First-principles data

We ran r2SCAN on the (100) facet of Cd₂Cr₃IrS₈ (P4₃32) and found that its VBM depth below vacuum is 5.16 eV.
When Ag2GeS3 (Cc) is calculated with HSE06, the theoretical band gap is 2.06 eV. Experiment gives Ag2GeS3 (Cmc21) a band gap of 1.98 eV (optical absorption edge).
We ran r2SCAN on Au₄In₇Bi (P4̄3m) and found that its net magnetic moment μ is 0.00 μB per atom.
When Y₅GaTe₄ (C2/m) is calculated with r2SCAN+rVV10, the density is 5.96 g/cm3, the decomposition energy ΔEd (compound minus competing phases) is 8 meV/atom, the cohesive energy is 4.94 eV per atom and the total DOS at the Fermi energy is 0.34 per eV per atom.
We ran r2SCAN on Ge5As4 (P21/m) and found that its E_form is -0.04 eV per atom.
We ran PET-MAD corrected by r2SCAN, by classical dynamics on Na₇O₃(OH) (R3m) (element: Na, temperature: 600, vacancies: 2) and found that its log₁₀ D*(Na) (value or upper bound, 600 K, 2% Na vacancies, MD with a DFT-corrected MLIP) is -6.04 cm²/s, its base-10 logarithm of the partial ionic conductivity of sodium at 600 K with 2% of Na sites unoccupied (value or upper bound) is -0.89 log₁₀ of S/cm and its activation energy for Na diffusion with 2% Na vacancies from MD with a DFT-corrected potential is 0.35 eV.
When the (112̄6) facet of Ni₉Zn₂Ga₆Al (R3̄) is calculated with r2SCAN, the r2SCAN molecular adsorption energy of H₂ is -0.15 eV.
When BaSrGeO₄ (P2₁2₁2₁) is calculated with r2SCAN, the bulk elastic modulus is 79 GPa.
We ran r2SCAN+rVV10 on the (001) facet of HgCdZn(SH)S₂Cl (P2₁/m) and found that its semilocal ionization energy is 7.14 eV and its CBM depth below vacuum (semi-local functional) is 5.37 eV.
We ran r2SCAN on silicon dioxide (C2/c) and found that its E_form is -2.99 eV per atom. When SiO2 (low quartz (α-quartz), P3121) is measured, the formation enthalpy is -910.9 kJ/mol (298 K).
When Na₄Mg₄RuBi₃ (P1̄) is calculated with r2SCAN, the E_form is -0.17 eV per atom.
We ran LDA on the (112) surface of Y2PdAu3 (P4mm) and found that its surface energy γ is 1.41 J/m².